First-principles data

We ran r2SCAN+rVV10 on Sc2O2Se in P63/mmc, #194 and found that its incompressibility is 142 GPa.
When HgMgAgTlSe4 in I-4, #82 is calculated with r²SCAN, the net spin moment is 0.0 Bohr magnetons per atom.
When Au2As3 in C2/m, #12 is calculated with r²SCAN (remark: without spin-orbit coupling), the calculated band gap E_g is 0.1 eV.
We ran HSE on CdBiO2Cl in P4mm, #99 and found that its calculated band gap E_g is 3.0 eV.
When AuTi2C in P4/nmm, #129 is calculated with r²SCAN, the atomic volume is 14 Å^3/atom.
We ran r2SCAN+rVV10 on SnIn2ZnN4 in I-42m, #121 and found that its E_form is -0.1 eV/atom.
When CrTaO4 in P-421m is calculated with r²SCAN, the atomic volume is 11 Å^3/atom.
We ran r2SCAN+rVV10 on Hg3Na16Te8(0001) surface in R3m, #160 and found that its specific surface energy is 0.2 J m⁻².
We ran r2SCAN+rVV10 on Bi10Se3(0001) surface in R-3m, #166 and found that its work function Φ is 4.1 eV.
We ran r²SCAN on BeCuCoSi in F-43m, #216 and found that its highest magnetic moment on any atom is 0.66 μB, its μ_0M_s is 0.00 T, its Fermi-level spin polarization magnitude is 0.00 % and its magnetic energy difference ΔE = E_other − E_FM (lowest-energy other order) is -19 meV per magnetic atom.
We ran RPBE on Bi4PtRh3SrK(010) surface in P-1, #2 (slab: large) (remark: relaxed again into space group P2_1/m, with a volume 8% larger than its try's) and found that its H adsorption energy (RPBE) is -0.15 eV, its S adsorption energy (RPBE) is -0.85 eV and its difference in energy of adsorption (H minus S) at the GGA-RPBE level is 0.70 eV.
We ran r2SCAN+rVV10 on Er2Ho3Se6(10-1) surface in C2/m, #12 and found that its specific surface energy is 0.7 J m⁻².
We ran r²SCAN on In8BiAg7Cs16Cl48 in Fm-3m, #225 and found that its atomic volume is 30 Å^3/atom.
When the (101) surface of Sc3InO6 in Pcca is calculated with r²SCAN, the specific surface energy is 1.4 J m⁻².
We ran r²SCAN on Zr16Te31(0001) surface in P3m1, #156 (slab: large) and found that its E_ad of H using r²SCAN is -0.47 eV, its E_ad of N using r²SCAN is -2.82 eV and its r2SCAN-calculated ΔΔE_ads(H − N) is 2.34 eV.
When Pt5Co4 in I4/mmm, #139 is calculated with r²SCAN, the highest magnetic moment on any atom is 2.19 μB, the μ_0M_s is 0.96 T, the Fermi-level spin polarization magnitude is 47 % and the magnetic energy difference ΔE = E_other − E_FM (lowest-energy other order) is 96 meV per magnetic atom.
We ran RPBE on Pd3Na2P in P4332, #212 (remark: +0.43 eV on another face) and found that its RPBE adsorption energy of H relative to that of OH is -0.01 eV.
When Zr4C2O3 in R-3m, #166 is calculated with r²SCAN, the density is 6.54 g cm⁻³, the energy relative to competing phases is 157 meV/atom, the cohesion energy is 7.38 eV/atom and the Fermi-level density of states is 0.26 per eV per atom.
When SnPbIrGe in P21/c, #14 is calculated with r²SCAN, the modulus of rigidity is 33 GPa and the Young's modulus of elasticity is 87 GPa.
We ran r²SCAN on Co16Ag3Li13C64O64 in R3m, #160 and found that its E_form is -0.8 eV/atom.
When InAu3 in P63/mmc, #194 is calculated with r2SCAN+rVV10, the atomic volume is 18 Å^3/atom. In the lab, InAu3 (Pmmn) shows a volume of 17.98 Å³/atom (diffraction).
We ran HSE on GaAc3N4 in Pnma, #62 and found that its calculated band gap E_g is 2.6 eV.
When SnInAgSe2S2(013) surface in Imma, #74 is calculated with r2SCAN+rVV10, the specific surface energy is 0.6 J m⁻².
When Sr2Ba2GeTe2 in Fdd2, #43 is calculated with r2SCANh, the net spin moment is 0.0 Bohr magnetons per atom.
When Nb2InO5 in Pnma, #62 is calculated with r²SCAN (remark: the magnetic order is undecided), the net spin moment is 0.1 Bohr magnetons per atom.
We ran r²SCAN on Al2TmGe2 in P63/mmc, #194 and found that its atomic volume is 20 Å^3/atom.
When InRuHf in I4mm, #107 is calculated with r²SCAN, the net spin moment is 0.0 Bohr magnetons per atom.
We ran r²SCAN on ZnBaS2(210) surface in Pnma, #62 and found that its specific surface energy is 0.6 J m⁻².
When OsBiSe in P21/c, #14 is calculated with r²SCAN, the atomic volume is 21 Å^3/atom.
We ran RPBE on Ba4As2Te(100) surface in I-42d, #122 and found that its NH adsorption energy (RPBE) is 0.84 eV.
When CoSbSe(110) surface in Pmn21, #31 is calculated with RPBE, the H adsorption energy (RPBE) is 0.02 eV.
When Ba7CuFe8As16O44 in Pm (element: Cu) is calculated with r2SCAN+U, the principal component of the electric field gradient at the copper nucleus is -5.48 10²¹ V/m², the copper quadrupole asymmetry parameter is 0.31, the ⁶³Cu quadrupole coupling constant is 29.14 MHz and the ⁶³Cu nuclear quadrupole resonance frequency is 14.8 MHz.